Compound	Space group	Case	Functional	Remark	Result	observed
BiSbTe3	-	Bi_Sb^0 in a sheet, 20 atoms per supercell	PBE0@PBE	-	CBM depth below vacuum 3.94 eV	-
monoclinic Ni6AuZn5(001) surface	P2/m, No. 10	thickness t = 18.7 Å	DFT (LDA)	doubtful: the cell's symmetry or starting geometry may have kept it from a lower structure	work function φ 5.13 eV	-
hexagonal Sc2SbBi	P6_3/mmc, No. 194	-	SG4	-	formation energy -0.85 eV atom⁻¹	-
monoclinic Hf2Nb2C3(001) surface	C2/m, No. 12	thickness t = 16.0 Å	DFT-HSE06	-	density of electronic states g(E) within roughly 0.2 eV on either side of the Fermi level 0.340 states/eV per atom	-
ScAuZnAl	F-43m	(110) surface, 11.4 Å film	optB88-vdW	-	density of electronic states g(E) within roughly 0.2 eV on either side of the Fermi level 0.425 states/eV per atom	-
trigonal TaNb5C6	P-3m1, No. 164	P_C (site 3 of 3), on 1 of 24 sublattice sites	DFT-HSE06	-	density of electronic states g(E) within roughly 0.4 eV on either side of the Fermi level 0.270 states/eV per atom	-
rhombohedral CaPS3	R-3, No. 148	-	HISS	-	CBM effective mass 0.84 m₀	-
CrNi5C2N2	Cm	-	DFT-PBEsol	-	average distance from Cr to its 4 nearest neighbors 1.935 Å; average distance from Ni to its 4 nearest neighbors 2.019 Å	-
hexagonal Ca3RhIn3Ge2(10-10) surface	P-62m, No. 189	thickness t = 6.3 Å	DFT-r2SCAN	-	work function φ 3.52 eV	-
Ta2CSb2	R-3m	W substituting for Ta, 1 in 14	DFT-r2SCAN	doubtful: it includes the strain energy of another functional's geometry	substitutional energy 1.22 eV	-
orthorhombic Mg8Pt2Bi3	Cmmm, No. 65	V_Pt^0, 26 atoms per supercell	DFT-PBEsol	-	density of electronic states g(E) within roughly 0.4 eV on either side of the Fermi level 0.359 states/eV per atom	-
TiPt3Se8	P-3m1	neutral Pt vacancy (site 2 of 2), 36-atom cell	DFT-r2SCAN	-	density of electronic states g(E) within roughly 0.4 eV on either side of the Fermi level 0.278 states/eV per atom	-
rhombohedral Hf6NO(10-10) surface	R-3, No. 148	thickness t = 8.0 Å	HISS	-	work function φ 3.25 eV	-
tetragonal MgTi2Nb	P4/mmm, No. 123	-	PBEsol+DMFT	-	largest paramagnetic-state d-shell local moment at long times 0.224 Bohr magnetons; max. instantaneous d moment 1.763 Bohr magnetons; quasiparticle mass enhancement 1.189	-
orthorhombic MgLa2(100) surface	Cmcm, No. 63	thickness t = 5.7 Å	HSE12s	-	density of electronic states g(E) within roughly 0.2 eV on either side of the Fermi level 1.227 states/eV per atom	-
cubic Ca3SnSe4	Pm-3m, No. 221	-	vdW-DF3-opt2	-	V/N 25.9 Å³/atom	-
gurimite (Ba3V2O8)	-	Al_V, on 1 of 4 sublattice sites	DFT-r2SCAN	-	calculated largest gap near EF 2.876 eV; calculated energy of the lowest unoccupied state relative to the highest occupied state 0.721 eV	undoped Ba3V2O8 (R-3m): band gap 3.57 eV (powder, UV-vis diffuse reflectance)
rhombohedral CsIBr2(11-20) surface	R-3m, No. 166	thickness t = 6.4 Å	WC	-	CBM depth below vacuum 4.10 eV	-
hexagonal TiNb2Zn6(10-10) surface	P6/mmm, No. 191	thickness t = 6.3 Å	TM	-	density of electronic states g(E) within roughly 0.2 eV on either side of the Fermi level 0.984 states/eV per atom	-
hexagonal ZnMoN2(11-20) surface	P6_3mc, No. 186	thickness t = 5.8 Å	r2SCAN+SOC	-	valence band maximum below the vacuum level 3.79 eV	-
Na2HgSe2	I4/mmm	-	DFT-HSE06	-	formation energy -0.84 eV atom⁻¹	-
B2 RuAl	Pm-3m	Cd substituting for Ru, 1 in 16	DFT-HSE06	-	density of electronic states g(E) within roughly 0.4 eV on either side of the Fermi level 0.461 states/eV per atom	-
monoclinic FeCr2S4(001) surface	C2/m, No. 12	thickness t = 15.3 Å	DFT-r2SCAN	doubtful: the result may have an error that comes from the set-up or the analysis	work function φ 5.11 eV	-
trigonal Ta2Nb2Cr3	P3m1, No. 156	-	HISS	-	V/N 15.1 Å³/atom	-
monoclinic BaSrBi2O6	Cm, No. 8	-	DFT-PBEsol	-	V/N 16.0 Å³/atom	-
MoMn2Al	-	(110) film, about 8 Å thick	DFT-r2SCAN	doubtful	magnetization M 1.13 Bohr magnetons per atom	-
tetragonal Ti2Ir2Sn	P4/mbm, No. 127	-	DFT-r2SCAN	-	lattice parameter a 7.467 Å; unit-cell edge length c 2.974 Å	-
tetragonal ZrHf2Ta2Co	I-4m2, No. 119	-	DFT-PBEsol	doubtful	largest single-site spin moment (m_max) 0.252 Bohr magnetons	-
orthorhombic Cu2HgSiSe2Te2(110) surface	Fmm2, No. 42	thickness t = 11.8 Å	r2SCAN+D3(BJ)	-	density of electronic states g(E) within roughly 0.2 eV on either side of the Fermi level 0.603 states/eV per atom	-
monoclinic NbMo2Al8	C2/m, No. 12	-	SevenNet-0 (machine-learned potential)	-	formation energy -0.39 eV atom⁻¹	-
rhombohedral MgYRh4Sb2(11-20) surface	R-3m, No. 166	thickness t = 6.7 Å	DFT-HSE06	doubtful: it includes the strain energy of another functional's geometry	surface formation energy 1.28 J m-2	-
HoCu2Si2	I4/mmm	neutral Ho vacancy, 25-atom cell	DFT-r2SCAN	-	density of electronic states g(E) within roughly 0.4 eV on either side of the Fermi level 0.444 states/eV per atom; electron spin polarization in an energy window around EF -38.54 %; net magnetic moment of the simulation cell (spin only) 15.51 Bohr magnetons; largest single-site spin moment (m_max) 3.844 Bohr magnetons	-